Simulation summary

DFT (r2SCAN) predicts that a neutral palladium vacancy defect (site 4 of 7) in Pd13Ni2 (space group P-1, triclinic) (30-atom simulation cell) has a N(E) within ~0.4 eV of EF of 1.123 states/eV per atom, a DOS spin polarization near EF of -36.77 %, a cell spin magnetic moment of 13.04 Bohr magnetons and a highest spin moment of any atom of 1.264 Bohr magnetons. r²SCAN+SOC gives a (010)-oriented In5PAsSb3 surface (space group Imm2, orthorhombic) (t_film = 8.9 Å) (remark: doubtful: it includes the strain energy of another functional's geometry) a specific surface energy of 0.5 J/m². DFT-PBEsol predicts that a substitutional indium impurity at the tungsten site in wolframite-type magnesium tungstate (1 out of 4) has a substitution energy of 9.5 eV. hybrid DFT (HSE06) gives a substitutional bismuth impurity at the tellurium site in α-tellurium dioxide (space group P41212, tetragonal) (1 out of 8) a calculated widest gap in the density of states around EF of 3.530 eV, a calculated energy separation between the highest filled and lowest empty states of 0.000 eV, a cell spin magnetic moment of 1 Bohr magnetons and a highest spin moment of any atom of 0.076 Bohr magnetons. Experiment gives undoped TeO2 (P41212) a band gap of 3.58 eV (powder, 295 K, diffuse reflectance). PET-MAD-S 1.6 (machine-learned potential) predicts that InGa5Sb3BiAs2 (space group Pm, monoclinic) has a mean atomic volume of 28 Å3/atom. PET-OMAD-S (machine-learned potential) gives S substituting for B (9-fold site) in Ti3B4 (space group C2/m) (1 in 20) a substitution energy of -0.1 eV. MS-PBEl predicts that a substitutional iodine impurity at the sulfur site (site 1 of 5) in ZrSn3S5Te3 (space group P3m1, trigonal) (1 out of 15) has a N(E) within ~0.4 eV of EF of 0.261 states/eV per atom. DFT (LDA) gives a (100) film of NbNi8 (about 11 Å thick ({110} on the underlying cubic axes)) (remark: doubtful: the smearing may have much effect on the result) a DOS spin polarization near EF of -27.08 % and a highest spin moment of any atom of 0.445 Bohr magnetons. BLYP+D3(BJ) gives Rb2MgZnAu2Te4 (space group C222, orthorhombic) (remark: doubtful: it includes the strain energy of another functional's geometry) a mixing enthalpy with respect to Cmme RbMgAuTe2 and Cmme RbZnAuTe2 of -2.946 meV atom⁻¹. DFT-PBEsol gives a neutral iron-on-sulfur antisite in RbFeS2O8 (space group P-3, trigonal) (36-atom simulation cell) (remark: not the ground state) a cell spin magnetic moment of 17 Bohr magnetons and a highest spin moment of any atom of 3.835 Bohr magnetons. r²SCAN+D3(BJ) gives ScSb3Se4Te2 (space group Cm) a mean atomic volume of 28 Å3/atom. DFT-PBEsol gives a substitutional chromium impurity at the iron site in Ba3Fe2SnO9 (space group P4/mmm, tetragonal) (1 out of 4) (remark: doubtful) a N(E) within ~0.4 eV of EF of 0.219 states/eV per atom, a DOS spin polarization near EF of -43.95 %, a cell spin magnetic moment of 10.36 Bohr magnetons and a highest spin moment of any atom of 3.363 Bohr magnetons. r²SCAN+rVV10 gives the (001) surface of FeGeO3 clinopyroxene (space group C2/c) (7.5 Å film) (remark: doubtful: the run may have ended in a false, metastable or unconverged electronic or spin state) a workfunction of 4.7 eV. hybrid DFT (HSE06) predicts that a (001) film of strontium nitride fluoride (t ≈ 13 Å, outermost F atoms replaced with Br) has a calculated lowest direct bandgap of 2.110 eV. DFT (r2SCAN) gives a (101)-oriented scheelite hafnium germanate surface (t_film = 13.2 Å) a specific surface energy of 1.8 J/m². DFT (LDA) predicts that the (010) surface of alpha-Li2IrO3 (space group C2/m) (4.2 Å film) has a workfunction of 4.5 eV.